First-principles data

CaPtGa(010) slab (Pnma), 8.8 Å film / r2SCAN meta-GGA / surface energy: 1.06 J/m²
BaCaGa4P4 (P-3m1) / r2SCAN meta-GGA (remark: doubtful: it includes the strain energy of another functional's geometry) / formation energy: -0.77 eV per atom
Mg3S2Se (P3m1), In substituting for Mg (next to 3 S and 1 Se), 1 in 12 / DFT (PBEsol) (remark: doubtful: the moment doesn't fit the electron count, so bands are partly filled on this k-mesh) / net spin moment of the cell: 0.554 μB / largest spin moment on one atom: 0.148 μB
LiPd2Cu (Fm-3m), (110) surface, 8.5 Å film / DFT-LDA / calculated band gap: 0.00 eV
In3Ga3P2As4 (Pm), S substitutional on P (next to 1 Ga and 3 In), 1 in 4 / vdW-DF-C09 (remark: doubtful: it includes the strain energy of another functional's geometry) / substitution energy: -0.44 eV
NiAl3 (Cmmm) / DFT (PBE) / density of states within about 0.4 eV of the Fermi level: 0.437 states/eV per atom
CsRb7O4 (P-43m) / MACE-MPA-0 (machine-learned potential) / formation energy: -0.99 eV per atom
beta-MgCl2 (P-3m1), neutral interstitial Cu atom, 27-atom cell, Cl-rich / vdW-DF-cx (remark: doubtful: it includes the strain energy of another functional's geometry) / formation energy: 4.48 eV
Bi4Se4I3Br (Pm) / MS2 / mean electron effective mass: 0.33 electron masses
Sb4SSe2Te3 (Cm) / r²SCAN+rVV10 (remark: doubtful: the gap is so narrow that the bands may be inverted) / mean electron effective mass: 0.16 electron masses
zinc-blende TaC, neutral missing Ta atom, 32-atom cell / DFT (PBE) / density of states within about 0.4 eV of the Fermi level: 0.322 states/eV per atom
TiN(001) slab, 8.4 Å film / DFT-LDA / surface energy: 1.82 J/m²
YN (Fm-3m) / DFT (PBEsol) (remark: doubtful: the gap is so narrow that the bands may be crossed or inverted) / calculated smallest direct gap: 0.367 eV [experimental value: smallest direct gap = 1.45 eV (powder, optical absorption edge)]
Ca2Mg4As3N (Cm) / DFT (PBE) / formation energy: -0.80 eV per atom
Sc2Te3 (R-3m) / PBE+D3(BJ) / volume: 28.4 Å³ per atom [experimental value: Sc2Te3 (Fddd): volume = 29.41 Å³/atom (298 K, diffraction)]
NaHFCl (R3m) / PBE0@PBE / calculated smallest direct gap: 6.899 eV